Task: estimate the DFT (PBEsol) result for ZrTi3O8 [C222].
Answer: unit cell dimension a 5.405 Å, lattice constant b 9.893 Å, c 5.414 Å, D_calc 4.162 g cm⁻³, mean nearest-neighbor separation 1.939 Å and shortest Zr–neighbor distance in the first coordination shell 2.042 Å

In the lab, LiGaO2 (Pna21) shows a = 5.402, b = 6.372, c = 5.007 Å (orthorhombic wurtzite-like, 300 K, Pna21 setting, on the paper's own axes) and a density of 4.175 g/cm³ (orthorhombic).
Task: estimate the DFT (PBE) result for beta-LiGaO2.
Answer: unit cell dimension a 5.463 Å, lattice constant b 6.437 Å, c 5.086 Å, D_calc 4.036 g cm⁻³, mean nearest-neighbor separation 1.901 Å and shortest Li–neighbor distance in the first coordination shell 1.987 Å